* InNbO4 [P-4m2], at 4 GPa: DFT (PBE) (remark: doubtful) electron effective mass 0.68 electron masses
* ordered Sc0.8In0.2N [R-3m, no. 166]: DFT (PBEsol) hole mass (harmonic mean over directions) 0.382 m_e
* MgSnO2 [P4mm, no. 99], P = 4 GPa: PBE+D3(BJ) volume 15.1 Å³ per atom
* willemite-II Si3N4 [I-43d]: MACE-MPA-0 (machine-learned potential) (remark: without LO-TO splitting) highest zone-center phonon 919 cm⁻¹; vs experiment: Si3N4 (P63/m): highest zone-centre phonon = 1047 cm⁻¹ (Raman)
* Mg3SSe2 [P3m1, no. 156], under uniaxial strain of -1% in the [11-20] direction: rev-vdW-DF2 theoretical band gap 2.49 eV
* rock-salt SrTe [Fm-3m, no. 225], -1.6% (001) biaxial strain: MACE-MPA-0 (machine-learned potential) volume 36.9 Å³ per atom
* SnGeO4 [Cmmm]: PET-MAD-S 1.6 (machine-learned potential) lowest optical phonon at the zone centre (negative if imaginary) 136.2 cm⁻¹
* delta′-NbN [P63/mmc, no. 194]: r2SCAN meta-GGA density of states within about 0.2 eV of the Fermi level 0.175 states/eV per atom, mean Fermi velocity 4.579 10⁵ m/s, shear modulus (Hill average) 212.4 GPa, Young's modulus (Hill average) 526.0 GPa, elastic constant C11 617.9 GPa, elastic constant C12 225.8 GPa; vs experiment: NbN (hexagonal epsilon-NbN, P63/mmc): shear modulus = 200.5 GPa (ceramic, 300 K, ultrasonic interferometry); NbN (hexagonal): Young's modulus = 480 GPa
* rhombohedral SbI3, +3% (0001) biaxial strain: PBE+D3 energy relative to the unstrained cell 7.267 meV/atom, mean in-plane stress, positive in tension 0.902 GPa
* AgSe [Fm-3m, no. 225]: SCAN (remark: doubtful: it includes the strain energy of another functional's geometry) formation energy -0.01 eV per atom
* ScTaCl8 [P2, no. 3]: HSE06 hybrid DFT theoretical smallest direct gap 3.241 eV
* Ni3Cu4 [C2/m], +0.5% uniaxial strain along [010]: DFT (PBEsol) volume 10.9 Å³ per atom
* delta-WN [P-6m2, no. 187], -0.75% (0001) biaxial strain: PW91 density of states within about 0.2 eV of the Fermi level 0.502 states/eV per atom, mean Fermi velocity 7.215 10⁵ m/s
* InGa3Te4 [P3m1]: PBE+rVV10L formation energy -0.30 eV per atom
* YLuScAlO6 [R3], on the lattice of LuInScAlO6: WC electron effective mass 1.98 electron masses
* RuCrCN [P63mc, no. 186]: SevenNet-l3i5 (machine-learned potential) volume 9.7 Å³ per atom
* Zn4SSe2Te [Pmm2]: DFT (PBE) hole mass (harmonic mean over directions) 0.252 m_e
* Mo2SSe3 [P-3m1], P-3m1 order with 5% unlike pairs: PBE+D2 (remark: doubtful: it includes the strain energy of another functional's geometry) energy relative to the P3m1 order 1.026 meV/atom
* ordered VGe0.5Si1.5 [C2, no. 5]: PET-OMat-S (machine-learned potential) formation energy -0.38 eV per atom
* TiW [Cmmm, no. 65], -1% (001) biaxial strain: PET-OMat-S (machine-learned potential) lowest optical phonon at the zone centre (negative if imaginary) 141.8 cm⁻¹
* HfNb2N3 [P2/m, no. 10], P = 10 GPa: r2SCAN meta-GGA volume 10.7 Å³ per atom
* Ag3Bi2PS6 [P-3m1, no. 164]: DFT (PBE) (remark: doubtful) density of states within about 0.4 eV of the Fermi level 0.090 states/eV per atom
* AgSbTi2O6 [R3, no. 146]: DFT (PBEsol) (remark: doubtful: it includes the strain energy of another functional's geometry) formation energy -2.14 eV per atom
* ordered Ge0.75Si0.25O2 [C2, no. 5], -0.8% (010) biaxial strain: r2SCAN meta-GGA hole mass (harmonic mean over directions) 2.890 m_e
* ordered Sn0.5Si0.5S2 [P-3m1, no. 164]: DFT-LDA volume 45.7 Å³ per atom
* CuSe [P4/nmm], -0.8% uniaxial strain along [110]: r2SCAN+rVV10 lowest optical phonon at the zone centre (negative if imaginary) 111.0 cm⁻¹
* TiWO5 [C2, no. 5]: r2SCAN meta-GGA mean distance from the Ti site to its 6 nearest neighbours 1.981 Å
* cubic BaZrO3 [Pm-3m, no. 221], +2% (111) biaxial strain: rigid-ion Morse (force field) volume 15.1 Å³ per atom; vs experiment: unstrained BaZrO3 (Pm-3m): volume = 14.73 Å³/atom (diffraction)
* K4ZnBiAs [R3m], +0.5% biaxial strain in the (10-10) plane: DFT (PBE) (remark: without LO-TO splitting) highest zone-center phonon 284 cm⁻¹
* NbAlN2 [P-3m1, no. 164], -2.4% (0001) biaxial strain: MACE-MPA-0 (machine-learned potential) volume 9.5 Å³ per atom
* MgSnN2 [R3m, no. 160], +1% (11-20) biaxial strain: PET-MAD-S 1.6 (machine-learned potential) volume 14.3 Å³ per atom
* TaMo3S4Se4 [P3m1], +2% biaxial strain in the (0001) plane, other dimensions held: rev-vdW-DF2 mean distance to the nearest neighbour 2.509 Å, shortest distance from Ta to its first shell of neighbours 2.583 Å, longest distance from Ta to its first shell of neighbours 2.585 Å